DFT results

Formula & Symmetry & System & Method & Remark & Calculated lowest direct bandgap [eV] & experimental value \\
\hline
Cl$_{12}$Cs$_4$SnTi & P4/mmm & at 1 GPa & DFT-LDA & - & 2.211 & - \\
InN$_2$Sc & P-6m2 & - & rev-vdW-DF2 & - & 0.622 & - \\
zinc blende ZnS & F-43m & +1% biaxial strain in the (001) plane & GGA-PBE & - & 2.272 & unstrained ZnS (sphalerite, F-43m): band gap = 3.6 eV (at Γ) \\
K$_2$NbO$_6$Ta & Amm2 & (001) in-plane biaxial strain of -1.5% & GGA-PBEsol & - & 2.051 & - \\
Al$_3$N$_4$Y & Pm & - & GGA-PBEsol & - & 2.876 & - \\
ScTlMo2O8 & P-3m1 & -1.2% uniaxial strain along [0001] & GGA-PBEsol & - & 3.405 & - \\
O$_4$SiZr & F-43m & - & HSE & - & 6.492 & - \\
ε-InSe & - & (0001) in-plane biaxial strain of -1% & DFT-LDA & - & 0.295 & unstrained InSe (P-6m2): band gap = 1.31 eV (4 K, near-band-edge photoluminescence peak) \\
BaHf$_2$O$_6$Sr & P4/mmm & at 5 GPa & GW (G₀W₀@PBEsol) & - & 5.568 & - \\
ZrTiO4 & P-4m2 & - & r2SCAN0 & - & 5.025 & ZrTiO4 (alloy, Pbcn): band gap = 3.65 eV (diffuse reflectance at room temperature) \\
OTl$_2$ & - & 2D form, biaxial in-plane strain ε = -1.5% & HSE06@PBE & - & 1.371 & - \\
Ge$_6$Si$_3$Sn & Cm & - & HSE06@PBE & - & 1.019 & - \\
O$_3$W & Pm-3m & [001] axis strained uniaxially by -4.5% & GW (G₀W₀@PBE) & - & 2.032 & unstrained O3W (P21/c): smallest direct gap = 3.5 eV (direct optical gap, photoelectrochemical) \\
AlB$_5$N$_3$P$_3$ & P3m1 & - & r²SCAN & doubtful: the gap is so narrow that the bands may be crossed or inverted & 0.070 & - \\
rock-salt AgCl & - & - & HSE06@PBE & - & 4.734 & smallest direct gap = 5.15 eV (single crystal, direct transition at zone centre) \\
InO$_4$P & P3$_1$21 & lattice parameters set to InAsO$_4$ values & HSE06@PBE & - & 5.127 & - \\